Computed values

Formula	Symmetry	Case	Functional	Remark	Result	observed
AgCeO	P4/nmm	-	HSE	-	heat of formation -2.3 eV/atom	-
Sc2AgSn	Fm-3m	-	r²SCAN	-	heat of formation -0.5 eV/atom	-
LaPd₂Y	Pm	-	optPBE-vdW	-	density of electronic states g(E) within roughly 0.4 eV on either side of the Fermi level 0.722 states/eV per atom	-
HfLaNbO₆	P3̄1c	-	HSE	-	calculated minimum direct energy gap 5.411 eV	-
Ca₂SrZn	P4/mmm	-	DFT-LDA	-	average volume per atom 32 Å³/atom	-
Al4AsSb3	Pmm2	-	TPSS	-	average volume per atom 28 Å³/atom	-
HfN₂Zn	I4̄2d	+0.8% (001) biaxial strain	GGA-PBEsol	-	ΔE vs. the undeformed cell 0.751 meV per atom; average in-plane stress (tensile positive) 1.125 GPa	-
BiGeTe₃	P3̄1m	-	SCAN+rVV10	-	calculated electronic band gap 0.3 eV	-
CoF₆Sn	R3̄	-	HSE	-	average volume per atom 15 Å³/atom	volume 13.65 Å³/atom (diffraction)
BiBr₂CaClPb₂	P4/mmm	-	HISS	-	C33 69.19 GPa; C44 9.75 GPa; VRH Poisson's ratio 0.317; longitudinal acoustic velocity (polycrystalline average) 2.963 km s⁻¹; aggregate shear-wave velocity V_S 1.532 km s⁻¹; elastic-constant Debye temperature T_D 156.2 K	-
AsSeY₂	Pmmn	-	GGA-PBEsol	-	elastic-constant Debye temperature T_D 343.8 K	-
Au₂SbSn	R3m	-	vdW-DF-cx	doubtful: it includes the strain energy of another functional's geometry	heat of formation 0.1 eV/atom	-